Simulation summary

Measurements on BaMnAsF (P4/nmm) find an ordered moment of 3.65 μB (tetragonal ZrCuSiAs-type, for Mn, 4 K, neutron powder diffraction). Calculations on BaMnAsF [P4/nmm] with r²SCAN+rVV10 yield a maximum local moment m_max of 3.99 μ_B, a net magnetization of 0.00 T and an energy of the lowest non-ferromagnetic order relative to the ferromagnetic state of -437 meV per magnetic atom. Calculations on La4Lu [I4/m] with DFT (r2SCAN) yield a maximum local moment m_max of 0.34 μ_B, a net magnetization of 0.00 T, a magnitude of the spin polarization at the Fermi level of 0.0 % and an energy of the lowest non-ferromagnetic order relative to the ferromagnetic state of -14 meV per magnetic atom. Calculations on tetragonal Au2Hf [I4/mmm] with DFT (r2SCAN) (remark: the magnetic order is undecided) yield a maximum local moment m_max of 0.09 μ_B, a net magnetization of 0.04 T, a magnitude of the spin polarization at the Fermi level of 27 % and an energy of the lowest non-ferromagnetic order relative to the ferromagnetic state of 3.9 meV per magnetic atom. Measurements on LaCrO3 (perovskite, Pnma) find an ordered moment of 2.8 μB (for Cr). With r²SCAN+U, we obtain for rhombohedral lanthanum chromium oxide [R-3c] a maximum local moment m_max of 2.36 μ_B, a net magnetization of 0.00 T and an energy of the lowest non-ferromagnetic order relative to the ferromagnetic state of -68 meV per magnetic atom. Calculations on cubic CeCo4Lu [F-43m] with DFT (r2SCAN) yield a maximum local moment m_max of 1.32 μ_B, a net magnetization of 0.39 T and a magnitude of the spin polarization at the Fermi level of 42 %. Calculations on A15 Nb3Ge [Pm-3n] with DFT (r2SCAN) (remark: the magnetic order is undecided) yield a maximum local moment m_max of 0.10 μ_B, a net magnetization of 0.09 T, a magnitude of the spin polarization at the Fermi level of 11 % and an energy of the lowest non-ferromagnetic order relative to the ferromagnetic state of 2 meV per magnetic atom. With r²SCAN+rVV10, we obtain for cubic AlNb2Sc [Fm-3m] a maximum local moment m_max of 1.13 μ_B, a net magnetization of 0.00 T, a magnitude of the spin polarization at the Fermi level of 0.0 % and an energy of the lowest non-ferromagnetic order relative to the ferromagnetic state of -70 meV per magnetic atom. Calculations on hexagonal AlAuTi [P63/mmc] with DFT (r2SCAN) yield a maximum local moment m_max of 0.84 μ_B, a net magnetization of 0.00 T, a magnitude of the spin polarization at the Fermi level of 0.0 % and an energy of the lowest non-ferromagnetic order relative to the ferromagnetic state of -15 meV per magnetic atom.